Computed values

DFT (PBEsol) run on rhombohedral ordered Mg0.5Zn0.5GeO3 in R3 finished: average volume per atom = 9.9 A^3/atom
r2SCAN meta-GGA run on NiSb in F-43m finished: average volume per atom = 22.6 A^3/atom; vs lab value: NiSb (P63/mmc): volume = 17.28 Å³/atom (diffraction)
r2SCAN meta-GGA run on Co2AlO4 in Imma (remark: not the ground state) finished: average volume per atom = 9.7 A^3/atom
r2SCAN+D3(BJ) run on rhombohedral GeAl2Te4 in R-3m finished: average volume per atom = 27.6 A^3/atom
SevenNet-0+D3(BJ) (machine-learned potential) run on Nb2O5 in Cmmm finished: average volume per atom = 14.3 A^3/atom; vs lab value: Nb2O5 (C2/c): volume = 11.91 Å³/atom (diffraction)
MACE-MPA-0 (machine-learned potential) run on trigonal Na2ZrWCl6 in P-3m1 (remark: doubtful: it relaxed to a cell whose proportions differ from the given one's by over 8%) finished: average volume per atom = 25.2 A^3/atom
DFT (PBE) run on trigonal ordered ZnS0.75Se0.25 in P3m1 finished: average volume per atom = 21.0 A^3/atom
PET-OMAD-S (machine-learned potential) run on rhombohedral In (indium) in R-3m (remark: doubtful: it relaxed to a cell whose proportions differ from the given one's by over 8%) finished: average volume per atom = 25.6 A^3/atom; vs lab value: In (I4/mmm): volume = 25.49 Å³/atom (diffraction)
r2SCAN meta-GGA run on orthorhombic ordered W0.5Mo0.5N in Pnnm (remark: doubtful: the cells may differ in a second way, such as a distortion that only some of them made, so their differences needn't come from the stated change) finished: average volume per atom = 10.0 A^3/atom
AM05 run on cubic Ir3Al in Pm-3m finished: average volume per atom = 13.9 A^3/atom
PBE+U run on monoclinic Na6Mn2O7 in Pc finished: average volume per atom = 14.5 A^3/atom
DFT (PBEsol) run on monoclinic ordered InP0.6Sb0.4 in Cm, +2.4% biaxial strain in the (001) plane finished: average volume per atom = 29.5 A^3/atom
SevenNet-0 (machine-learned potential) run on orthorhombic Pb3HfNb2O9 in Cmmm, -1.2% biaxial strain in the (001) plane finished: average volume per atom = 13.8 A^3/atom
rigid-ion Morse (force field) run on MgZn2O3 in Cm, +0.8% biaxial strain in the (001) plane finished: average volume per atom = 11.8 A^3/atom
DFT (PBEsol) run on rhombohedral La2PtSnO6 in R-3 finished: average volume per atom = 13.6 A^3/atom
DFT (PBEsol) run on tetragonal ordered In0.5Ga0.5N in P-4m2 finished: average volume per atom = 13.3 A^3/atom
rev-vdW-DF2 run on Sn3CdO4 in C2/m, +2.4% biaxial strain in the (001) plane finished: average volume per atom = 16.9 A^3/atom
PBE+D3(BJ) run on monoclinic ordered ZrSnS0.5Se3.5 in Cm, -1.5% biaxial strain in the (100) plane finished: average volume per atom = 24.5 A^3/atom
DFT (PBEsol) run on trigonal ordered Ge0.75Sn0.25 in P3m1 finished: average volume per atom = 26.0 A^3/atom
CHGNet 0.3.0 (machine-learned potential) run on orthorhombic HfSi2O6 in C222, at 2 GPa finished: average volume per atom = 16.9 A^3/atom
MACE-MPA-0 (machine-learned potential) run on FeGeSi in Fmmm, -1.5% biaxial strain in the (001) plane finished: average volume per atom = 13.1 A^3/atom
MEAM (force field) run on tetragonal Co15Al4 in P4/mmm finished: average volume per atom = 12.0 A^3/atom
MACE-MPA-0+D3(BJ) (machine-learned potential) run on Cs2TeI6 in Fm-3m, -1% uniaxial strain along [111] finished: average volume per atom = 45.1 A^3/atom
MACE-MPA-0 (machine-learned potential) run on hexagonal Y5Si3C in P63/mcm, +3.6% uniaxial strain along [1-100] finished: average volume per atom = 22.4 A^3/atom